Simulation summary

1. Ti19AsS36 (P-3m1): r2SCAN magnetization M 0.00 μ_B/atom
2. SrB4O7 (strontium tetraborate) (P2_12_12): r2SCAN computed band gap 8.02 eV; vs measured: SrB4O7 (orthorhombic Pmn21): optical gap 10.33 eV (optical absorption edge)
3. BaTh10MgP12 (P63/mmc): r2SCAN magnetization M 0.00 μ_B/atom
4. copper antimonide (CuSb) (P6_3/mmc): r2SCAN B0 91 GPa
5. BeB12H10 (C2/c): r²SCAN+rVV10 STH binding energy 0.20 eV, ε_STH − ε_VBM 0.43 eV
6. praseodymium osmium boride (PrOs2B2) (Fddd), (111) facet: RPBE E_ads(N) from RPBE -0.87 eV
7. chalcopyrite BeSnAs2: r²SCAN+rVV10 cell volume per atom 22.0 Å³ per atom
8. Sc6Pd7Al16 intermetallic (Fm-3m): r2SCAN cell volume per atom 16.7 Å³ per atom
9. GeNb3S6 (R-3c): r²SCAN+rVV10 weighted surface energy γ̄ (Wulff shape) 0.59 J/m2, area fraction of the dominant facet family in the Wulff shape 65 %, Wulff shape flatness 4.13, equilibrium crystal shape (ECS) elongation 1, formation energy at a particle size of 5 nm -1.013 eV/atom
10. Pr2NiSn6 intermetallic (Cmmm), (151) facet, nonmagnetic calculation: r2SCAN electron work function 3.95 eV
11. barium tin sulfide (Ba3SnS5) (Pnma): r2SCAN rigidity modulus 14 GPa, Young's modulus E 38 GPa
12. copper magnesium oxide (CuMgO2) (Cmme): HSE06 computed direct gap Eg^dir 3.10 eV, D_calc 5.25 g/cm³, energy relative to competing phases 37 meV atom⁻¹
13. sodium vanadium oxide (NaV2O4) (Pmmn), (010) facet, on: anion: r²SCAN+U E_ads(H) on an anion -0.08 eV
14. copper oxide (Cu23O12) (P-3m1): r2SCAN D_calc 6.09 g/cm³, energy relative to competing phases 45 meV atom⁻¹, cohesive energy of the solid 4.02 eV/atom, electronic density of states at the Fermi level N(EF) 0.34 per eV per atom
15. LaInN2 (Pnma): r2SCAN computed band gap 1.12 eV
16. calcium lanthanum copper silicide (CaLaCu3Si) (Cmmm): r2SCAN D_calc 5.33 g/cm³, energy relative to competing phases 95 meV atom⁻¹, cohesive energy of the solid 4.02 eV/atom, electronic density of states at the Fermi level N(EF) 0.53 per eV per atom